crystal	symmetry	system	functional	cell volume per atom [A^3/atom]	lab value
B$_2$BaMgS$_6$Sr	Cm, no. 8	biaxial ε$_∥$ = +1%, (100) plane	r2SCAN meta-GGA	22.2	-
GeO$_8$Sn$_3$	C2/m, no. 12	-	r2SCAN meta-GGA	11.4	-
AlAsGa$_3$P$_3$	R3m, no. 160	-	PET-OMat-S (machine-learned potential)	21.5	-
Ag$_2$GaInSe$_4$	I$\bar{4}$2m, no. 121	-	rMS-RPBEl	27.0	-
Ag3UO4	I4/mmm	-	r2SCAN meta-GGA	14.7	-
HfTaGa	Ima2	-	r2SCAN-L	18.0	-
Al$_3$Ca$_3$CuSn$_2$	P$\bar{6}$2m, no. 189	-	GGA-PBEsol	22.1	-
Cu$_3$O	P$\bar{3}$1m, no. 162	P = 12 GPa	r2SCAN+D4	9.9	-
InSiS3	P-31m	+0.5% biaxial strain in the (0001) plane	PET-MAD-S 1.6+D3(BJ) (machine-learned potential)	21.7	-
Zr2Nb2SnGe	Cmcm	-	r2SCAN+SOC	20.0	-
MgMoSe4	P2/c	-	GGA-PBEsol	22.8	-
AlAs$_5$Ga$_2$In$_2$	Imm2, no. 44	-	r2SCANh	24.7	-
AuPd$_3$	R$\bar{3}$m, no. 166	-	EAM (force field)	15.3	-
B$_3$V$_2$	Cmcm, no. 63	-	MACE-MPA-0 (machine-learned potential)	8.4	volume 8.41 Å³/atom (diffraction)
CHfSeZr	P$\bar{6}$m2, no. 187	-	r2SCAN meta-GGA	16.2	-
BaPbSr$_2$Te$_4$	P2/m, no. 10	-	r2SCAN meta-GGA	38.7	-
ScTa3Zr2	P-62m	-	r2SCAN meta-GGA	20.5	-
LiNiP	P4/nmm, no. 129	-	r2SCAN meta-GGA	13.3	-
Ca$_8$GeP$_2$Sn	I4/mmm, no. 139	-	MS-PBEl	30.7	-
Pb4SnS5	I4/mmm	-	r2SCAN meta-GGA	26.3	-
Cd5ZnS5Se	P3m1	-	PET-MAD-S 1.6 (machine-learned potential)	24.9	-
Hf$_2$S$_5$Se$_3$Ti$_2$	P1, no. 1	-	rVV10	22.4	-
CdI2-type SiS2	P-3m1	+0.75% uniaxial strain along [11-20]	rev-vdW-DF2	18.4	unstrained SiS2 (I-42d): volume 21.34 Å³/atom (diffraction)
TaIrGe	F-43m	+1.6% biaxial strain in the (110) plane	r2SCAN meta-GGA	18.2	-